With r2SCAN+rVV10 shifted to the HSE06 gap, we obtain for C6H14CuN4O12 (P-1) a real part of the refractive index at 589 nm with the electric field 29° off the b axis of 1.44, a refractive index at 589 nm for light polarized at 34° to a of 1.60 and a principal index of refraction at λ = 589 nm with vibration direction 40° from c of 1.76.
With r2SCAN shifted to the HSE06 gap+SOC, we obtain for Li₂YbGeOS₃ (Cm) a principal index of refraction at λ = 589 nm with vibration direction 16° from c of 2.80, a refractive index at 589 nm for light polarized at 56° to a of 2.98 and a refractive index for 589 nm light polarised parallel to the b-axis of 3.12.
With r2SCAN+rVV10 shifted to the HSE06 gap, we obtain for C₁₁H₁₁BrO₂ (P1̄) a real part of the refractive index at 589 nm with the electric field 43° off the b axis of 1.63, a refractive index at 589 nm for light polarized at 18° to a of 1.88 and a principal index of refraction at λ = 589 nm with vibration direction 39° from c of 2.21.
With r2SCAN+rVV10 shifted to the HSE06 gap, we obtain for C₁₄H₁₈O₇ (P2₁) a refractive index at 589 nm for light polarized at 15° to a of 1.60, a refractive index for 589 nm light polarised parallel to the b-axis of 1.64 and a principal index of refraction at λ = 589 nm with vibration direction 27° from c of 1.73.
Calculations on C₄H₈Li₂N₈O₁₀ (P1̄) with r2SCAN+rVV10 shifted to the HSE06 gap yield a refractive index at 589 nm for light polarized at 26° to a of 1.47, a real part of the refractive index at 589 nm with the electric field 46° off the b axis of 1.93 and a principal index of refraction at λ = 589 nm with vibration direction 45° from c of 2.08.
With r2SCAN shifted to the HSE06 gap, we obtain for Ba₂RhTeO₆ (R3̄m) a refractive index perpendicular to the c axis at 589 nm of 3.19 and a refractive index along the c axis at 589 nm of 3.60.
Calculations on AgBiSnS₃ (P2₁/m) with r2SCAN+rVV10 shifted to the HSE06 gap yield a principal index of refraction at λ = 589 nm with vibration direction 34° from c of 4.00, a refractive index at 589 nm for light polarized at 26° to a of 4.65 and a refractive index for 589 nm light polarised parallel to the b-axis of 4.65.
With r2SCAN+rVV10 shifted to the HSE06 gap, we obtain for Cs₃HIBr (P2₁/m) a principal index of refraction at λ = 589 nm with vibration direction 5° from c of 1.73, a refractive index for 589 nm light polarised parallel to the b-axis of 1.74 and a RI at 589 nm (almost normal to the bc plane) of 1.75.
With r2SCAN shifted to the HSE06 gap, we obtain for Na₃Bi₂InS₆ (C2/m) a refractive index at 589 nm normal to the ab plane of 2.77, a refractive index for 589 nm light polarised parallel to the b-axis of 3.07 and a refractive index na at 589 nm of 3.07.
Calculations on CdIn2F8 (C2/m) with r2SCAN shifted to the HSE06 gap yield a refractive index for 589 nm light polarised parallel to the b-axis of 1.50, a principal index of refraction at λ = 589 nm with vibration direction 25° from c of 1.51 and a refractive index at 589 nm for light polarized at 12° to a of 1.53.
Calculations on Ag₂HfF₆ (P6̄2m) with r2SCAN shifted to the HSE06 gap yield a refractive index perpendicular to the c axis at 589 nm of 1.71 and a refractive index along the c axis at 589 nm of 1.72.
Calculations on CrZrF6 (I4/mmm) with r2SCAN+U shifted to the HSE06 gap yield a refractive index perpendicular to the c axis at 589 nm of 1.44 and a refractive index along the c axis at 589 nm of 1.45.
With r2SCAN shifted to the HSE06 gap, we obtain for ZnInF₄ (P1) a principal index of refraction at λ = 589 nm with vibration direction 25° from c of 1.72, a refractive index at 589 nm for light polarized at 42° to a of 1.75 and a real part of the refractive index at 589 nm with the electric field 46° off the b axis of 1.95.
With r2SCAN+rVV10 shifted to the HSE06 gap, we obtain for Ba₂CdUS₆ (C2/m) a refractive index along a* (λ = 589 nm) of 2.90, a refractive index for 589 nm light polarised parallel to the b-axis of 2.92 and a refractive index along the c axis at 589 nm of 2.94.
Calculations on PbGe₂O₆ (P3̄1m) with r2SCAN shifted to the HSE06 gap yield a refractive index perpendicular to the c axis at 589 nm of 2.37 and a refractive index along the c axis at 589 nm of 2.33.
Calculations on Nb₃Se₅Cl₇ (P2₁/m) with r2SCAN+rVV10 shifted to the HSE06 gap yield a RI at 589 nm (almost normal to the bc plane) of 2.51, a principal index of refraction at λ = 589 nm with vibration direction 7° from c of 2.75 and a refractive index for 589 nm light polarised parallel to the b-axis of 2.79.
With r2SCAN shifted to the HSE06 gap+SOC, we obtain for Rb2Pb2Te2S (C2/m) a refractive index at 589 nm for light polarized at 16° to a of 2.46, a refractive index for 589 nm light polarised parallel to the b-axis of 2.81 and a principal index of refraction at λ = 589 nm with vibration direction 46° from c of 2.96.
With r2SCAN+rVV10 shifted to the HSE06 gap, we obtain for 2H-tungsten disulphide (P6₃/mmc) a refractive index perpendicular to the c axis at 589 nm of 4.23 and a refractive index along the c axis at 589 nm of 2.98. Measurements on it find a refractive index of 3.75 (at 1550 nm, in the basal plane, spectroscopic ellipsometry) and a refractive index of 2.44 (layered, uniaxial, at 1550 nm, along c, spectroscopic ellipsometry).
With r2SCAN+rVV10 shifted to the HSE06 gap, we obtain for CsKLiBr₃ (Cmcm) a refractive index na at 589 nm of 1.67, a refractive index for 589 nm light polarised parallel to the b-axis of 1.66 and a refractive index along the c axis at 589 nm of 1.66.
Calculations on CsUVBr₆ (P312) with r2SCAN+U+rVV10 shifted to the HSE06 gap yield a refractive index perpendicular to the c axis at 589 nm of 1.78 and a refractive index along the c axis at 589 nm of 1.74.
Calculations on Sr2YbSbO6 (P21/c) with r2SCAN shifted to the HSE06 gap yield a principal index of refraction at λ = 589 nm with vibration direction 24° from c of 1.77, a refractive index for 589 nm light polarised parallel to the b-axis of 1.77 and a refractive index at 589 nm for light polarized at 11° to a of 1.78.
With r2SCAN+U shifted to the HSE06 gap, we obtain for Sr₂NiF₆ (P4₂/mnm) a refractive index perpendicular to the c axis at 589 nm of 1.45 and a refractive index along the c axis at 589 nm of 1.47.
With r2SCAN shifted to the HSE06 gap, we obtain for NaCrNpO₆ (C2/c) a principal index of refraction at λ = 589 nm with vibration direction 11° from c of 2.02, a refractive index for 589 nm light polarised parallel to the b-axis of 2.47 and a refractive index at 589 nm for light polarized at 12° to a of 2.61.
With r2SCAN shifted to the HSE06 gap, we obtain for Li₂Y₂US₆ (C2/m) a refractive index at 589 nm normal to the ab plane of 2.19, a refractive index at 589 nm for light polarized at 11° to a of 2.36 and a real part of the refractive index at 589 nm with the electric field 11° off the b axis of 2.36.